## Mg2SiGeO6 (Cm)
GGA-PBEsol results
mean electronic relative permittivity: 3.176
long-wavelength refractive index (mean over directions): 1.782

## zincblende MgSe
GGA-PBE results
highest zone-centre vibration of the computed cell: 308.9 cm⁻¹

## cubic Rb2PtI6, (111) slab, 19.3 Å thick
GGA-PBEsol results
calculated smallest direct gap: 0.453 eV
experiment: bulk Rb2PtI6 (Fm-3m): band gap = 1.33 eV (powder)

## InGa2AlAs4 (P-4m2), Ti-on-In substitution, on 1 of 4 sublattice sites
HSE results
remark: doubtful
calculated widest gap near the Fermi level: 1.392 eV

## Tl2BiSbSe4 (C2/m)
GGA-PBEsol results
volume: 28.1 Å³ per atom

## SnPbSSe (R3m), neutral Pb-on-S antisite, 28-atom cell, from the pure elements
rSCAN results
remark: doubtful: it includes the strain energy of another functional's geometry
formation energy: 2.89 eV

## Nb3W3C5 (Cm)
r²SCAN results
density of states within about 0.4 eV of the Fermi level: 0.380 states/eV per atom

## zinc-blende SiGe, As-on-Ge substitution, As doping level: 12.5%
GGA-PBE results
calculated gap between filled and empty levels: 0.000 eV

## Ti4C3N (R-3m)
GGA-PBEsol results
formation energy: -1.20 eV per atom

## Pt3PdBi8 (R-3)
GGA-PBE results
volume: 26.5 Å³ per atom

## FeCo, (110) film, about 8 Å thick, with Mo for the outermost Co
GGA-PBE results
net magnetic moment: 1.33 μB per atom

## hexagonal-diamond Ge (P63/mmc), (11-20) surface, 16.2 Å film, hydrogen-capped
revPBE results
electron affinity: 3.80 eV

## BiSb (R3m), (11-20) surface, 8.9 Å film
HSE results
ionization potential: 4.54 eV

## Ti2SiGe (C2/m), (100) slab, 6.5 Å thick
GGA-PBEsol results
work function: 3.69 eV

## Mg2Zn2SiGeO8 (Cm)
rigid-ion Morse (force field) results
transverse speed of sound in a polycrystal: 2.748 km/s
elastic Debye temperature: 414.9 K

## InAl3O6 (R3), Pb-on-Al substitution (site 3 of 3), on 1 of 12 sublattice sites
LAK results
net spin moment of the cell: 1 μB
largest spin moment on one atom: 0.217 μB

## CoPtAuCu (Pmm2), (110) slab, 8.9 Å thick
GGA-PBEsol results
remark: doubtful
spin polarisation near the Fermi level: -70.85 %

## GaAlN2 (R3m), (11-20) slab, 6.3 Å thick
GGA-PBE results
ionization potential: 5.78 eV

## LaTiAl4 (P6/mmm), (11-20) surface, 8.9 Å film
PET-OMAD-S (machine-learned potential) results
surface energy: 0.98 J/m²

## zinc-blende InN, (110) slab, 7.1 Å thick
BLYP results
electron affinity: 4.40 eV
experiment: InN (P63mc): electron affinity = 5.8 eV (approximate)

## 4H-PbI2 (P63mc), sheet, 1 layer
r2SCAN+rVV10 results
cleavage energy: 0.18 J/m²

## CdZnO2 (P-4m2)
PBE+D3(BJ) results
volume: 14.2 Å³ per atom

## Cu2O (Pn-3m), (111) surface, 7.3 Å film
PET-OMat-S+D3(BJ) (machine-learned potential) results
surface energy: 1.21 J/m²

## InBiSbAsSeTe5 (Pm)
DFT-LDA results
remark: doubtful: it includes the strain energy of another functional's geometry
formation energy: -0.18 eV per atom

## TlGaSSe (P3m1), free-standing 2D crystal, 2-layer
PBE+D3(BJ) results
cleavage energy: 0.34 J/m²

## Hg4TiGeSe8 (C2), neutral Hg vacancy (site 2 of 3), 28-atom cell
HSE03 results
calculated widest gap near the Fermi level: 1.231 eV
calculated gap between filled and empty levels: 1.231 eV

## Ge3Si13 (R3m)
HSE results
calculated widest gap near the Fermi level: 0.964 eV
calculated gap between filled and empty levels: 0.964 eV

## tetragonal Pt2Si, (100) slab, 9.9 Å thick
optB86b-vdW results
work function: 5.40 eV
experiment: Pt2Si (I4/mmm): work function = 5.6 eV

## Pt5S2Se8 (P-3m1), Sb-on-Se substitution (site 2 of 4), Sb doping level: 3.12%
PBE+D3(BJ) results
lattice constant a: 3.739 Å
lattice constant c: 23.93 Å
mean distance from the doped site to its 3 nearest neighbours: 2.639 Å
change in volume per atom: 0.646 %

## α-MnS (Fm-3m), (001) slab, 15.3 Å thick
SevenNet-l3i5 (machine-learned potential) results
remark: not the ground state
surface energy: 0.22 J/m²

## MgGeP2 (I-42d)
HSE06@PBE results
calculated smallest direct gap: 2.151 eV
experiment: MgGeP2 (sphalerite, F-43m): band gap = 2.0 eV

## MoSSe (Cm), sheet, 1 layer
rev-vdW-DF2 results
remark: doubtful
electron affinity: 4.03 eV